Calculated properties

We ran HSE06@PBE on a neutral Sn-on-Cd antisite in CdSnO3 [C2/m] (30-atom cell) (remark: doubtful) and found that its theoretical largest spacing between adjacent energy levels near the Fermi level is 1.422 eV. When undoped CdSnO3 (Pnma) is measured, the band gap is 3.0 eV (powder).
We ran PBE on the (010) monoclinic Ba2LaNbO6 surface [#12] (6.1 Å thick film) and found that its ionisation energy is 4.6 eV.
When GaAl5As2P4 [Cm] is calculated with LDA (remark: doubtful: it includes the strain energy of another functional's geometry), the heat of formation is -0.3 eV per atom.
We ran rSCAN on a freestanding sheet of AlGaIn2Se4 (remark: doubtful) and found that its electron affinity χ is 4.2 eV.
We ran r2SCAN+rVV10 on a freestanding sheet of trigonal IPZr [#156] (2L) (remark: doubtful) and found that its electron affinity χ is 6.0 eV.
We ran PW91 on a neutral phosphorus monovacancy (site 3 of 3) in monoclinic ordered AlP0.5As0.5 [#8] (36-atom supercell, elemental reference states) (remark: doubtful: it includes the strain energy of another functional's geometry) and found that its energy of formation is 4.0 eV.
When a substitutional gold dopant (site 1 of 2) in rhombohedral Ag (silver) [#166] (with 16.7% gold) is calculated with r2SCAN, the cell length a is 2.887 Å, the c is 21.63 Å, the mean distance between the dopant and its 12 nearest neighbours is 2.914 Å and the lattice volume change on a per-atom basis is 0.038 %.
When a substitutional silicon dopant in diamond-cubic germanium (on 1 of 32 sublattice sites) is calculated with PBE, the cell length a is 5.757 Å, the mean distance between the dopant and its 4 nearest neighbours is 2.448 Å and the lattice volume change on a per-atom basis is -0.523 %.
When orthorhombic BiSbO4 (bismuth antimonate) [#65] is calculated with PBE, the average volume per atom is 15 A^3/atom. In experiments on BiSbO4 (C2/c), the volume is 12.86 Å³/atom (293 K, diffraction).
When the (100) tetragonal Ge3PbSi2 surface [#119] (4.1 Å thick film) is calculated with PET-OMAD-S (machine-learned potential), the specific surface energy is 0.7 J/m2.
When tetragonal K2O7Zn6 [#136] is calculated with MACE-MPA-0 (machine-learned potential), the average volume per atom is 14 A^3/atom. In experiments on K2O7Zn6 (P42nm), the volume is 13.20 Å³/atom (diffraction).
When the (11-20) surface of InAlAsSb [R3m] (8.8 Å film) is calculated with r2SCAN, the electron affinity χ is 4.0 eV.
When a neutral arsenic monovacancy (next to 4 Ga) in trigonal As2Ga2InN [#156] (24-atom supercell, elemental reference states) is calculated with PBE (remark: doubtful: it includes the strain energy of another functional's geometry), the energy of formation is 2.1 eV.
When the (11-20) surface plane of rhombohedral CuInSe2 (copper indium diselenide) [#160] (8.2 Å thick film) is calculated with PET-OMat-S (machine-learned potential), the specific surface energy is 0.3 J/m2.
When the (110) surface plane of hafnon (hafnium silicate) (9.2 Å thick film) is calculated with PBEsol, the electron affinity χ is 3.2 eV.
When a neutral chlorine monovacancy in cubic antiperovskite ClNa3O (40-atom supercell, elemental reference states) is calculated with LDA, the energy of formation is 4.6 eV.